{"compound": "Cs3U2S7", "space_group": "C2/m", "method": "r2SCAN+rVV10", "cell volume per atom [Å³/atom]": 29.8}
{"compound": "FeV2O4", "space_group": "Fd-3m", "expt.": "volume = 10.79 Å³/atom (diffraction)", "method": "r2SCANh", "cell volume per atom [Å³/atom]": 10.7}
{"compound": "SnSb3(PO4)4", "space_group": "Pm", "method": "r2SCAN", "cell volume per atom [Å³/atom]": 13.8}
{"compound": "NiPdI4", "space_group": "C2/m", "method": "r2SCAN+U+rVV10", "cell volume per atom [Å³/atom]": 31.6}
{"compound": "Ba6PdP2", "space_group": "C2/m", "method": "r2SCAN+rVV10", "cell volume per atom [Å³/atom]": 47.7}
{"compound": "Ba3NpRe2N8", "space_group": "P-3m1", "method": "r2SCAN", "cell volume per atom [Å³/atom]": 17.8}
{"compound": "BaU2S5", "space_group": "I4/mcm", "expt.": "BaU2S5 (P21/c): volume = 23.27 Å³/atom (100 K, diffraction)", "method": "r2SCAN", "cell volume per atom [Å³/atom]": 24.5}
{"compound": "CaNiN", "space_group": "P42/mmc", "expt.": "volume = 14.98 Å³/atom (diffraction)", "method": "r2SCAN", "cell volume per atom [Å³/atom]": 14.6}
{"compound": "La6RuCl11", "space_group": "C2/m", "method": "r2SCAN+rVV10", "cell volume per atom [Å³/atom]": 27.7}
{"compound": "YMgSb2", "space_group": "P4/nmm", "method": "r2SCAN+rVV10", "cell volume per atom [Å³/atom]": 25.6}
{"compound": "Cs2AcPu3O12", "space_group": "P-1", "method": "r2SCAN", "cell volume per atom [Å³/atom]": 17.7}
{"compound": "Ba4RhP", "space_group": "C2/m", "method": "r2SCAN+rVV10", "cell volume per atom [Å³/atom]": 45.8}
{"compound": "PuNCl", "space_group": "R-3m", "method": "r2SCAN+rVV10", "cell volume per atom [Å³/atom]": 19.7}
{"compound": "Ni2TiSn", "space_group": "Fm-3m", "expt.": "volume = 14.11 Å³/atom (diffraction)", "method": "MS2", "cell volume per atom [Å³/atom]": 13.8}
{"compound": "LiTe3", "space_group": "P-3c1", "expt.": "volume = 29.25 Å³/atom (diffraction)", "method": "r2SCAN+rVV10", "cell volume per atom [Å³/atom]": 29.1}
{"compound": "BaLa2Ru", "space_group": "Pmmn", "method": "r2SCAN", "cell volume per atom [Å³/atom]": 38.7}
{"compound": "Rb2TcS3", "space_group": "C2/m", "method": "r2SCAN+rVV10", "cell volume per atom [Å³/atom]": 29.9}
{"compound": "AcNiIrO6", "space_group": "P312", "method": "r2SCAN+U", "cell volume per atom [Å³/atom]": 13.6}
{"compound": "Hf2Bi", "space_group": "I4/mmm", "method": "r2SCAN", "cell volume per atom [Å³/atom]": 22.8}
{"compound": "CsRbBiF6", "space_group": "P-31c", "method": "r2SCAN", "cell volume per atom [Å³/atom]": 24.5}
{"compound": "MgCo3FeO8", "space_group": "C2/m", "method": "r2SCAN+U", "cell volume per atom [Å³/atom]": 10.5}
{"compound": "Ba3LaO4", "space_group": "Pmn21", "method": "r2SCAN", "cell volume per atom [Å³/atom]": 24.2}
{"compound": "La6OsCl11", "space_group": "C2/m", "method": "r2SCAN+rVV10", "cell volume per atom [Å³/atom]": 27.7}
{"compound": "KMnH2Cl8", "space_group": "P-1", "method": "r2SCAN+U+rVV10", "cell volume per atom [Å³/atom]": 24.3}